At the r2SCAN level, Zr36Ni11BiN12 (No. 25) shows a density of 7.25 g/cm³, an energy above competing phases of 90 meV/atom, a cohesive energy of 6.22 eV/atom and a states at Fermi level of 0.56 per eV per atom.

According to rev-vdW-DF2, TmHO (No. 62) has a formation energy of -2.45 eV/atom.

At the r2SCAN+rVV10 level, the (11-20) face of TlSbO3 (No. 160) shows a surface energy of 1.20 J/m2.

According to r2SCAN, Mn11Pt29 (No. 166) has a volume of 15.0 Å³/atom.

At the r2SCAN level, the (11-22) face of Ni9Cu3Ge4Si2 (No. 189) (spin polarization neglected) shows a surface energy of 1.38 J/m2.

According to DD-RSH-CAM, as a correction to r2SCAN+rVV10, the (102) face of Zn2GaPN4 (No. 82) has an electron affinity by DD-RSH-CAM of 2.65 eV and an ionisation energy by DD-RSH-CAM at the most stable face of 7.17 eV.

According to r2SCAN, NaBiTe2 (R-3m) has a formation energy of -0.65 eV/atom.

At the r2SCAN+U level, Mg7Co2O9 (I4/mmm) shows a bulk modulus of 173 GPa.

At the HSE06 level, Gd2O(CO3)2 (No. 150) (remark: the magnetic order is undecided) shows a largest atomic moment of 6.83 μB, a magnetisation of 0.00 T and a lead of parallel spins over the best other order of 0.0 meV per magnetic atom.

At the r2SCAN level, Ag3AuRu2(SO4)6 (No. 2) shows a formation energy of -1.08 eV/atom.

According to r2SCAN+rVV10, La3Zn3As3N2 (No. 11) has a volume of 20.6 Å³/atom.

According to r2SCAN, GaRh3O6 (No. 146) has a bulk modulus of 244 GPa.

Experiment gives CuNb2O6 (Pbcn) a volume of 11.26 Å³/atom (diffraction). At the r2SCAN+U+rVV10 level, copper niobate (No. 14) shows a volume of 11.4 Å³/atom.

At the r2SCAN level, AcNi2As2 (No. 129) shows a formation energy of -0.86 eV/atom.

At the r2SCAN+rVV10 level, MgZrCl6 (No. 163) shows a formation energy of -2.20 eV/atom.

According to r2SCAN+rVV10, CsSc13Hf6S32 (No. 10) has a share of the equilibrium shape on its main form of face of 79 %, a flatness of the equilibrium shape of 6.95, an elongation of the equilibrium shape of 1.06 and a formation energy of a 5 nm particle of -1.960 eV per atom.